Simulation summary

| crystal | symmetry | system | experiment | theory | remark | result |
|---|---|---|---|---|---|---|
| vanadium tungsten oxide V2W3O14 | P1, no. 1 | scheme: MBD-FI, parts: layers | - | HSE06+TS (on r2SCAN+D4's structures) | - | exfoliation energy in HSE06+TS 34.0 meV/Å² |
| barium indium nitride Ba3In2N4 | C2/c, no. 15 | - | - | r²SCAN | - | shear modulus 32 GPa; Young's modulus 84 GPa |
| Mg-Pt-Zn compound MgPt2Zn | I4/mmm, no. 139 | - | - | r²SCAN | - | volume 14.7 Å³ per atom |
| palladium antimonide PdSb2 | Pa-3, no. 205 | (210) slab | - | r²SCAN | - | surface energy 0.81 J/m² |
| rubidium bismuth oxide RbBiO3 | C2/m, no. 12 | - | - | r2SCAN+rVV10 | - | net moment 0.00 μB per atom |
| cesium hafnium telluride CsHf10Te4 | P4/mmm, no. 123 | - | - | r2SCAN+rVV10 | - | density 9.73 g/cm³; energy above competing phases 21 meV/atom; cohesive energy 5.70 eV/atom; states at Fermi level 0.57 per eV per atom |
| AgIn(CO3)2 | R-3 | (0001) surface | - | r2SCAN+rVV10 | - | surface energy 0.56 J/m² |
| PbZn15Sn16O48 | R3 | - | - | r2SCANh | - | computed band gap 1.65 eV |
| lead tin oxide Pb2Sn5O14 | P42/mnm, no. 136 | - | - | r²SCAN | - | net moment 0.00 μB per atom |
| CaAl4O7 | Cmcm | - | - | DD-r2SCANH | - | excess of the least direct gap over the band gap by DD-r2SCANH 0.00 eV |
| ilmenite ZnSnO3 | - | - | - | r²SCAN | - | energy of formation -1.72 eV per atom |
| thallium vanadium oxide Tl3VO4 | Imm2, no. 44 | - | - | HSEsol | - | computed band gap 3.29 eV |
| Ba4SiSb4 | P42/nmc, no. 137 | H_{i} center | - | the study of a defect (r2SCAN, against HSE06's band edges) | - | defect's formation energy in mid-gap, under the growth that favours it 0.85 eV |
| titanium ruthenium aluminum silicide Ti3Ru6AlSi2 | Immm, no. 71 | V_{Ti}^0 center, in the titanium-rich limit | - | r²SCAN | - | defect formation energy 4.41 eV |
| lead gallium sulfide PbGa2S4 | Fddd, no. 70 | - | bulk modulus 47.3 GPa (high-pressure synchrotron powder XRD) | r2SCAN+rVV10 | - | bulk modulus 49 GPa |
| SrCaLaCu2ZnSi3 | C2/m, no. 12 | (10-1) slab | - | r²SCAN | - | surface energy 1.00 J/m² |
| GdZn2RuN16H32Cl8 | P2/m, no. 10 | - | - | r2SCAN+rVV10 | the magnetic order is undecided | largest atomic moment 6.77 μB; magnetisation 0.16 T; lead of parallel spins over the best other order 0.0 meV per magnetic atom |
| radium scandium oxide RaSc2O4 | P21, no. 4 | - | - | r²SCAN | - | hole self-trapping energy 0.73 eV; depth of the self-trapped hole's level 1.82 eV |
| InCrTeO6 | P-31c, no. 163 | - | - | r2SCAN+U | - | bulk modulus 176 GPa |
| Li15CuNi4(PO4)8 | P1 | - | - | r2SCAN+U | - | shear modulus 32 GPa; Young's modulus 81 GPa |
| platinum gallium silicide PtGaSi | R-3m, no. 166 | (0001) slab | - | r²SCAN | - | work function 4.51 eV |
| Sr2SiO4 | Pnma | - | - | r²SCAN | - | volume 16.0 Å³ per atom |
| indium aluminum oxide In3AlO6 | R-3, no. 148 | gap: HSE06, wavelength: 589, thickness: 500 | - | r²SCAN | - | computed Kane energy of the transition across the least direct gap 0.00 eV |
| 1T-NbS2 | - | (0001) slab | - | r2SCAN+D4 | - | surface energy 0.17 J/m² |